Simulation summary

RhIrNb₂ (No. 123) | hybrid DFT (HSE06) | density of states within about 0.4 eV of the Fermi energy 0.671 states/eV per atom
KGeVCl6 (P312) | DFT (PBEsol) | volume 28 Å3/atom
ZnCd₅S₅Te (No. 156), In substituting for Cd (site 1 of 5), 1-in-20 replacement | hybrid DFT (HSE06) | energy of substitution 1.2 eV
SnPtTe (No. 29), (100) facet, 9.7-Å-thick slab | r²SCAN+SOC (remark: doubtful: it includes the strain energy of another functional's geometry) | surface energy 0.8 J/m^2
Pd₂YSb (No. 194), neutral B interstitial, 32-atom simulation cell | DFT (r2SCAN) | density of states within about 0.4 eV of the Fermi energy 0.475 states/eV per atom
Pt₅Ru (No. 38) | DFT (PBEsol) | volume 15 Å3/atom
MnCu₃LiSe₄ (No. 215), neutral Cu-site vacancy, 36-atom simulation cell | hybrid DFT (HSE06) | total spin moment ms of the cell 11 μB | maximum spin magnetic moment on a single atom 4.072 μB
BiCu₂AgF₈ (No. 97), neutral interstitial Ag, 24-atom simulation cell | DFT (r2SCAN) | total spin moment ms of the cell 3 μB | maximum spin magnetic moment on a single atom 0.606 μB
PtSnHfS₆ (No. 149), nanosheet, 1L | DFT (LDA) (remark: doubtful: it includes the strain energy of another functional's geometry) | formation energy from the elements -0.8 eV/atom
VHf₆Sb₂ (No. 157), neutral Sb-site vacancy, 27-atom simulation cell | hybrid DFT (HSE06) | density of states within about 0.4 eV of the Fermi energy 0.616 states/eV per atom
SnTiS₄ (No. 164), neutral S-site vacancy (site 4 of 4), 36 atoms per supercell, pure elements as reference | PET-OMat-S+D3(BJ) (machine-learned potential) | energy of formation 1.9 eV
NiFeCaSi₂ (No. 119), (100) facet, 11.6-Å-thick slab | DFT (r2SCAN) (remark: doubtful) | magnetization M 0.2 μB/atom
Sn₂NbHfS₈ (No. 6) | MACE-MPA-0 (machine-learned potential) (remark: doubtful: it includes the strain energy of another functional's geometry) | formation energy from the elements -0.8 eV/atom
AuCsC₂ (No. 123), (110) facet, 6.7-Å-thick slab | DFT (r2SCAN) | electron affinity 2.3 eV
AlGa₂Ni₃ (No. 164), Zn substituting for Ga, 1-in-12 replacement | PET-MAD-S 1.6 (machine-learned potential) | energy of substitution 0.1 eV
Fe13In3 (Amm2) | BEEF-vdW | density of states within about 0.4 eV of the Fermi energy 0.734 states/eV per atom | spin polarisation in the vicinity of the Fermi level -40.36 % | maximum spin magnetic moment on a single atom 2.636 μB
Ga₃ZnCo₄ (No. 123) | hybrid DFT (HSE06) (remark: doubtful: it includes the strain energy of another functional's geometry) | formation energy from the elements 0.0 eV/atom
TiNbWAl (P4mm), (110) surface, 11.5 Å film | r²SCAN+D3(BJ)-ATM | work function Φ 4.7 eV
SnGaMgN₃ (No. 9), neutral antisite Ga on the Sn sublattice, 36 atoms per supercell, pure elements as reference | optB88-vdW (remark: doubtful: it includes the strain energy of another functional's geometry) | energy of formation 0.1 eV
AuSrAs (No. 187) | MS-B86bl | density of states within about 0.2 eV of the Fermi energy 0.231 states/eV per atom | average vF 3.735 10⁵ m/s
Fe₅VTi₄ (No. 123), (110) facet, 8.2-Å-thick slab | DFT (r2SCAN) (remark: doubtful) | work function Φ 4.5 eV
BeRbCl₃ (No. 12), Ba substituting for Rb, 1-in-6 replacement | DFT (r2SCAN) | energy of substitution 1.4 eV
Pb₂SSe (No. 141), (110) facet, 10.6-Å-thick slab | HISS+SOC (remark: doubtful: the gap is so narrow that the bands may be crossed or inverted) | calculated bandgap 0.1 eV [measured: bulk PbS0.5Se0.5 (alloy, Fm-3m): band gap = 0.33 eV (300 K)]
PdPtNi2SiGe (P21/m) | DFT (PBEsol) | formation energy from the elements -0.6 eV/atom